First-principles data

Al2Ga3N4As (Cm) by SevenNet-l3i5 (machine-learned potential) => ΔH_f -0.59 eV per atom
HfAg5 (P4/mmm) by r²SCAN => atomic volume 18.0 Å³/atom
Zn2HgS3 (Imm2) by PBEsol => lowest optical phonon frequency at Γ (imaginary shown as negative) 41.71 cm^-1, κ_l,avg (300 K) 4.687 W/(m·K), direction-averaged lattice contribution to the thermal conductivity at 300 K with every element isotopically pure 4.770 W/(m·K)
L21 SnCo2Mn by LDA => magnetic moment 1.25 μB per atom [experiment: saturation moment per atom = 1.27 μB]
MgInAlO4 (R3m), +2% uniaxial strain along [0001] by r²SCAN => strain energy E_s 2.762 meV atom⁻¹, σ_uniaxial (tensile > 0) 4.182 GPa
B2 GaCo (Pm-3m), pressure: 6 GPa by r²SCAN => DOS near E_F (about ±0.2 eV) 0.600 states/eV per atom, average electron speed at the Fermi level 2.722 10⁵ m/s, Hill-averaged shear modulus G_H 92.43 GPa, E_VRH 244.5 GPa, second-order elastic constant C11 295.2 GPa, second-order elastic constant C12 196.5 GPa
GaRbSbH (P3m1) by r²SCAN => lowest optical phonon frequency at Γ (imaginary shown as negative) 73.05 cm^-1
YAg2CsCl6 (R-3) by r²SCAN (remark: doubtful) => hole conductivity effective mass (directional harmonic mean) 3.323 mₑ
BeZn2SeTeS (Cm) by optB88-vdW => electron band mass 0.15 mₑ
Ge3Te (P4/mmm) by r²SCAN => intraband plasma frequency ω_p (isotropic average) 7.858 eV, intraband plasma frequency ω_p (E ∥ ab) 7.579 eV, Drude plasma frequency for light polarized along c 8.389 eV, orientationally averaged ρλ figure of merit 10.63 10⁻¹⁶ Ω m², ab-plane ρ × λ 11.32 10⁻¹⁶ Ω m², product of resistivity and electron mean free path along the c direction 9.466 10⁻¹⁶ Ω m²
B3 BeSe by r2SCAN+D3(BJ) => ε_∞ (isotropic average) 5.591, direction-averaged n(0) 2.365, birefringence Δn (n_e − n_o) 0.000 [experiment: electronic permittivity = 6.1]
rock-salt InSe (Fm-3m), [001] axis strained uniaxially by +1% by rev-vdW-DF2 (remark: without LO-TO splitting) => highest phonon wavenumber at q = 0 (without LO–TO splitting) 100 cm^-1 [experiment: unstrained InSe (γ (3R), R3m): highest zone-centre phonon = 225 cm⁻¹ (single crystal, A1 nonpolar mode, Raman scattering)]
IrLiTe2 (P-3m1) by B1WC => atomic volume 21.1 Å³/atom
ordered Mg0.75Cd0.25Se (R-3m) by PBEsol+D3(BJ) (remark: doubtful: it includes the strain energy of another functional's geometry) => ΔH_f -1.12 eV per atom
GaIrTaLi (F-43m) by PET-OMat-S (machine-learned potential) => lowest optical phonon frequency at Γ (imaginary shown as negative) 167.2 cm^-1
BiKF6 (P312) by PET-MAD-S 1.6 (machine-learned potential) => bulk modulus K 12 GPa
MoVF6 (R-3) by LDA+U (remark: doubtful: it relaxed to a cell whose proportions differ from the given one's by over 8%) => magnetic moment 0.62 μB per atom
TiSSe (R-3m) by r2SCAN+D3(BJ) => lowest optical phonon frequency at Γ (imaginary shown as negative) 27.41 cm^-1
Ag2LiCsTe2 (P-3m1) by r²SCAN => electron band mass 0.15 mₑ
ZnGePAs (R3m) by r²SCAN => DOS near E_F (about ±0.2 eV) 0.043 states/eV per atom
Pt5Mn (Cmmm) by PET-OMat-S (machine-learned potential) => lowest optical phonon frequency at Γ (imaginary shown as negative) 88.66 cm^-1
LiHTe (P21/m) by MACE-MPA-0 (machine-learned potential) (remark: doubtful: it relaxed to a cell whose proportions differ from the given one's by over 8%) => atomic volume 20.3 Å³/atom
Sr5BaSO3Te2 (Cm) by HSE06 => atomic volume 26.2 Å³/atom
In2Cu4La (I4/mmm) by vdW-DF2 => atomic volume 20.4 Å³/atom
YFeSi2 (C2/m) by LDA => DOS near E_F (about ±0.4 eV) 0.682 states/eV per atom
SnLiCsCl6 (P312) by r2SCAN+D3(BJ) => ΔH_f -1.71 eV per atom
Sn2Pd3Ag2 (R3m), lattice fixed to that of Mg2Pd3Sn2 by r²SCAN => phonon resistivity ρ_ph perpendicular to c at T = 300 K 8.696 micro-ohm cm, 300 K lattice-scattering resistivity along c 21.95 micro-ohm cm, electron-phonon coupling strength λ 0.264, mean free path of electrons at 300 K 13.97 nm
ordered In0.2Al0.8N (Imm2), -1% biaxial strain parallel to (001) by PBEsol => lowest optical phonon frequency at Γ (imaginary shown as negative) 117.6 cm^-1, κ_l,avg (300 K) 80.03 W/(m·K), direction-averaged lattice contribution to the thermal conductivity at 300 K with every element isotopically pure 80.33 W/(m·K)
LiTaOsSi (F-43m) by LDA => electron band mass 0.31 mₑ
VPb2I6 (C2/m), on the lattice of VSn2I6 by rVV10 => maximum local spin moment 2.757 μB
ZnNa4 (I4/mmm) by HSE06 => second-order elastic constant C44 7.27 GPa, ν_H 0.320, longitudinal sound velocity v_l (polycrystalline) 2.983 km s⁻¹, polycrystalline transverse sound velocity 1.535 km s⁻¹, Debye temperature (elastic) 161.2 K
Al3CuNiPt (P4mm) by MACE-MPA-0 (machine-learned potential) => bulk modulus K 166 GPa